Calculated properties

r2SCAN+D3(BJ) gives NbCdI$_{4}$ (space group C2/m) ([001]–[010] shear strain: +0.75%) a D(E) averaged from about 0.2 eV below to about 0.2 eV above E$_{F}$ of 0.758 states/eV per atom, an elastic strain energy of 0.117 meV atom⁻¹ and a shearing stress of 0.144 GPa.
GAM predicts that SrPbW2O8 (space group I-4) (on the lattice of BaSrW2O8) has a hole eff. mass (directional harmonic avg.) of 2.644 m_e.
DFT (PBEsol) predicts that LiZnGe (space group P63/mmc) has a K$_{0}$ of 58 GPa.
PET-OMat-S (machine-learned potential) gives FeSb$_{2}$O$_{6}$ (space group P-31m) an average volume per atom of 12 Å³/atom.
evGW0@r2SCAN gives Cu$_{2}$CdSnS$_{2}$Se$_{2}$ (space group C2) a calculated band-gap energy of 0.4 eV.
TASK gives Ca$_{2}$In (space group Cmcm) (under 4.5 GPa pressure) (remark: doubtful: the cell's symmetry or starting geometry may have kept it from a lower structure) a D(E) averaged from about 0.2 eV below to about 0.2 eV above E$_{F}$ of 0.546 states/eV per atom.
HSE06+BSE gives TiGeO$_{4}$ (space group I-4) (+0.75% (001) biaxial strain) a lowest direct exciton binding energy of 2.213 eV, a lowest dipole-allowed exciton energy of 4.363 eV and a refractive index at 589 nm including excitonic effects of 1.731.
MACE-MPA-0 (machine-learned potential) gives Ta$_{2}$Co$_{2}$SiGe (space group Pm) a lowest optical phonon frequency at Γ (imaginary shown as negative) of 91.16 cm^-1.
DFT (PBEsol) predicts that MnCo$_{5}$Ga$_{2}$ (space group I4/mmm) (+1% (110) biaxial strain) has an a of 4.009 Å, a lattice constant c of 11.38 Å, a density of 8.881 g/cm3, a mean nearest-neighbor separation of 2.443 Å, a minimum first-shell coordination distance d$_{min}$ of Ga of 2.487 Å and a longest Ga bond length in the first coordination shell of 2.489 Å.
DFT (PBEsol) predicts that Sc$_{3}$Au$_{2}$In (space group P4/mmm) has a formation energy from the elements of -0.7 eV/atom.
DFT (PBEsol) predicts that MoP$_{2}$ (space group Cmc2$_{1}$) (under 3 GPa pressure) has a calculated band-gap energy of 0.0 eV. In the lab, MoP2 (orthorhombic Cmc21) at ambient pressure shows a band gap of 0 eV (metallic, no gap).
HSE06 hybrid DFT gives wurtzite-derived Zn$_{2}$PN$_{3}$ (uniaxial [100] strain of +2.4%, laterally clamped) a mean nearest-neighbor separation of 1.766 Å, a minimum first-shell coordination distance d$_{min}$ of P of 1.617 Å and a longest P bond length in the first coordination shell of 1.716 Å.